## Ni, (110) face, film 7.3 angstroms in thickness
DFT-PBEsol results
net magnetic moment: 0.68 μB per atom

## Sr₃MgIrO₆ (R3̄c)
DFT (r2SCAN) results
net magnetic moment: 0.09 μB per atom

## Fe2CoNi3 (C2), (100) surface, 4.1 Å film
DFT-PBE results
net magnetic moment: 1.60 μB per atom

## Ta2WSi6, (001) film, about 13 Å thick ({0001} on the underlying hexagonal axes), with V for the outermost Ta
RPBE results
net magnetic moment: 0.11 μB per atom

## MnAuZn₂ (P4/mmm)
DFT-PBEsol results
net magnetic moment: 0.65 μB per atom

## MoVS₃Te (Pm), 2D sheet, thickness of 2 layers
DFT (r2SCAN) results
net magnetic moment: 0.14 μB per atom

## MnPSe₃ (R3̄), 2D sheet, 1 monolayer
r2SCAN+rVV10 results
remark: not the ground state
net magnetic moment: 1.00 μB per atom

## Mn₂BiSbSe₄I₂ (Cm)
DFT-PBE results
net magnetic moment: 1.00 μB per atom

## Sr₂MnO₄, film with its surfaces parallel to the (001) planes, thickness ~12 Å, Ca replacing the outermost Sr atoms
DFT-PBE results
net magnetic moment: 0.43 μB per atom

## CrCo₃O₈ (R3̄m), 2D sheet, thickness of 2 layers
PBE+D3(BJ) results
net magnetic moment: 0.26 μB per atom

## Na4Ni2AlGaF14 (C2/m)
DFT-PBEsol results
remark: not the ground state
net magnetic moment: 0.18 μB per atom

## VTaO₄ (I4̄m2), (100) face, film 3.9 angstroms in thickness
r2SCAN+rVV10 results
net magnetic moment: 0.33 μB per atom

## L10 NiFe (P4/mmm)
DFT-PBE results
net magnetic moment: 1.58 μB per atom
expt.: NiFe (alloy, Fm-3m): saturation moment per atom 1.64 μB (magnetic induction)

## AuCrO₂ (R3̄m), (112̄0) face, film 4.6 angstroms in thickness
DFT-PBE results
net magnetic moment: 0.75 μB per atom

## FePd (R3̄m)
AM05 results
net magnetic moment: 1.63 μB per atom
expt.: FePd (disordered fcc, Fm-3m): saturation moment per atom 1.5 μB (298 K, atomically disordered)

## Ti6NbMoCo16 (I-42m)
DFT-PBE results
net magnetic moment: 0.18 μB per atom

## FeCo (R3̄m)
DFT-PBEsol results
net magnetic moment: 2.21 μB per atom
expt.: FeCo (CsCl type (B2), Pm-3m): saturation moment per atom 2.35 μB (atomically ordered)

## FeB, film with its surfaces parallel to the (001) planes, thickness: approx. 7 Å
DFT-PBEsol results
net magnetic moment: 0.67 μB per atom

## CaRuO₃ (I4/mcm)
DFT (r2SCAN) results
net magnetic moment: 0.40 μB per atom

## Nb₃Co₅Ni₃ (Cm)
DFT-PBEsol results
net magnetic moment: 0.23 μB per atom

## bcc Fe (Im3̄m), (110) face, film 6.0 angstroms in thickness
BLYP results
net magnetic moment: 2.70 μB per atom

## Gd8O8Se3S (P-3m1)
DFT-PBE results
net magnetic moment: 2.80 μB per atom

## MnFe₅ (P2/m), (100) face, film 4.8 angstroms in thickness
DFT (r2SCAN) results
remark: doubtful
net magnetic moment: 2.04 μB per atom

## Co₂GaSn (P4/mmm), (110) face, film 8.6 angstroms in thickness
DFT-PBE results
net magnetic moment: 0.28 μB per atom